* W6CoPtNi4 in Amm2, under biaxial strain of -1.5% in the (100) plane: HSE06 density of states within about 0.4 eV of the Fermi level 0.508 states/eV per atom, energy relative to the unstrained cell 12.38 meV/atom, mean in-plane stress, positive in tension -10.18 GPa
* VPd3 in Fmmm, under biaxial strain of -1% in the (001) plane: MEAM (force field) volume 14.4 Å³ per atom [experimental value: unstrained VPd3 (I4/mmm): volume = 14.34 Å³/atom (diffraction)]